DFT results

tetragonal TiRuAl2 (space group P4/mmm) by PET-OMAD-S (machine-learned potential) (remark: without LO-TO splitting) => highest phonon wavenumber at q = 0 (without LO–TO splitting) 339 cm^-1
triclinic Cs2Ag2ZrS3Se (space group P1) by MACE-MPA-0 (machine-learned potential) (remark: without LO-TO splitting) => highest phonon wavenumber at q = 0 (without LO–TO splitting) 343 cm^-1
L12 TiPd3 by CHGNet 0.3.0 (machine-learned potential) (remark: without LO-TO splitting) => highest phonon wavenumber at q = 0 (without LO–TO splitting) 155 cm^-1
T′-La2CuO4 by r²SCAN (remark: without LO-TO splitting) => highest phonon wavenumber at q = 0 (without LO–TO splitting) 493 cm^-1; vs lab value: La2CuO4 (Cmce): highest zone-centre phonon = 684 cm⁻¹ (10 K, infrared reflectance with Kramers-Kronig analysis)
orthorhombic TaRuPtPd (space group Pmmm) by PET-MAD-S 1.6 (machine-learned potential) (remark: without LO-TO splitting) => highest phonon wavenumber at q = 0 (without LO–TO splitting) 211 cm^-1
MoCu (space group Pmma) by GGA-PBEsol (remark: without LO-TO splitting) => highest phonon wavenumber at q = 0 (without LO–TO splitting) 257 cm^-1
CuPS3 (space group P42/mnm), at 4 GPa by r²SCAN (remark: without LO-TO splitting) => highest phonon wavenumber at q = 0 (without LO–TO splitting) 586 cm^-1
Ba2LuTaO6 (space group Fm-3m) by r²SCAN (remark: without LO-TO splitting) => highest phonon wavenumber at q = 0 (without LO–TO splitting) 825 cm^-1
orthorhombic InAlPSb (space group P222_1) by GGA-PBEsol (remark: without LO-TO splitting) => highest phonon wavenumber at q = 0 (without LO–TO splitting) 369 cm^-1
tetragonal Cd3Sn2SeTe4 (space group I4mm), on the lattice of Pb3Sn2SeTe4 by PET-OMAD-S (machine-learned potential) (remark: doubtful: a control may not isolate what it is meant to, or may not be quite as described; without LO-TO splitting) => highest phonon wavenumber at q = 0 (without LO–TO splitting) 149 cm^-1
orthorhombic Ti6Cd2Cu (space group Fmmm) by r²SCAN (remark: without LO-TO splitting) => highest phonon wavenumber at q = 0 (without LO–TO splitting) 284 cm^-1
tetragonal HfZrIn (space group P4/nmm) by r²SCAN (remark: without LO-TO splitting) => highest phonon wavenumber at q = 0 (without LO–TO splitting) 179 cm^-1
BiS2 (space group C2/m) by r2SCAN+D3(BJ) (remark: without LO-TO splitting) => highest phonon wavenumber at q = 0 (without LO–TO splitting) 498 cm^-1
orthorhombic Mo2RuAl (space group Immm) by MACE-MPA-0 (machine-learned potential) (remark: without LO-TO splitting) => highest phonon wavenumber at q = 0 (without LO–TO splitting) 284 cm^-1
monoclinic C2HgN2S2 (space group P2_1/c), on the lattice of C2HgN2Se2 by r2SCAN+D3(BJ) (remark: without LO-TO splitting) => highest phonon wavenumber at q = 0 (without LO–TO splitting) 2190 cm^-1; vs lab value: unstrained C2HgN2S2 (C2/m): highest zone-centre phonon = 2112 cm⁻¹ (Raman spectroscopy)
orthorhombic Ni2CuAl3 (space group Cmmm), at 20 GPa by HSE (remark: without LO-TO splitting) => highest phonon wavenumber at q = 0 (without LO–TO splitting) 403 cm^-1
hexagonal WC (space group P-6m2), +2.4% uniaxial strain along [0001] by optPBE-vdW (remark: without LO-TO splitting) => highest phonon wavenumber at q = 0 (without LO–TO splitting) 572 cm^-1
orthorhombic Na3H2F (space group Immm), at 1.5 GPa by r²SCAN (remark: without LO-TO splitting) => highest phonon wavenumber at q = 0 (without LO–TO splitting) 904 cm^-1
In3P2 (space group P-3m1) by r²SCAN (remark: without LO-TO splitting) => highest phonon wavenumber at q = 0 (without LO–TO splitting) 220 cm^-1
orthorhombic Al3BP2As2 (space group Pmm2) by GFN1-xTB (tight binding) (remark: without LO-TO splitting) => highest phonon wavenumber at q = 0 (without LO–TO splitting) 564 cm^-1
rhombohedral CsNaLiAs (space group R3m) by GGA-PBEsol (remark: without LO-TO splitting) => highest phonon wavenumber at q = 0 (without LO–TO splitting) 311 cm^-1
In2Al2PAs3 (space group R3m) by GGA-PBEsol (remark: without LO-TO splitting) => highest phonon wavenumber at q = 0 (without LO–TO splitting) 364 cm^-1
InBi (space group P4/nmm), +1.5% shear strain between [100] and [001] by HSEsol (remark: without LO-TO splitting) => highest phonon wavenumber at q = 0 (without LO–TO splitting) 132 cm^-1
trigonal CaMg5As4 (space group P-3m1) by r²SCAN (remark: without LO-TO splitting) => highest phonon wavenumber at q = 0 (without LO–TO splitting) 290 cm^-1
monoclinic ZrSnO4 (space group Pc) by r²SCAN (remark: without LO-TO splitting) => highest phonon wavenumber at q = 0 (without LO–TO splitting) 758 cm^-1
orthorhombic Cs3Au2I (space group Immm), -3% uniaxial strain along [001] by GGA-PBEsol (remark: without LO-TO splitting) => highest phonon wavenumber at q = 0 (without LO–TO splitting) 85 cm^-1
monoclinic NiTi (space group P2_1/m), +1.2% shear strain between [100] and [010] by PET-OMat-S (machine-learned potential) (remark: without LO-TO splitting) => highest phonon wavenumber at q = 0 (without LO–TO splitting) 240 cm^-1
tetragonal PdRhIn2 (space group P4/mmm) by GGA-PBEsol (remark: without LO-TO splitting) => highest phonon wavenumber at q = 0 (without LO–TO splitting) 173 cm^-1
rhombohedral NaLaSe2 (space group R-3m) by GGA-PBEsol (remark: without LO-TO splitting) => highest phonon wavenumber at q = 0 (without LO–TO splitting) 178 cm^-1
orthorhombic NaYSeTe (space group I2_12_12_1) by GGA-PBEsol (remark: without LO-TO splitting) => highest phonon wavenumber at q = 0 (without LO–TO splitting) 230 cm^-1
tetragonal SnSe2 (space group I-42d), -4.5% uniaxial strain along [110], other dimensions held by HSE (remark: without LO-TO splitting) => highest phonon wavenumber at q = 0 (without LO–TO splitting) 251 cm^-1
orthorhombic Ba2Au3Pb (space group Pmm2), on the lattice of Ba2Au3Ge by r²SCAN (remark: without LO-TO splitting) => highest phonon wavenumber at q = 0 (without LO–TO splitting) 158 cm^-1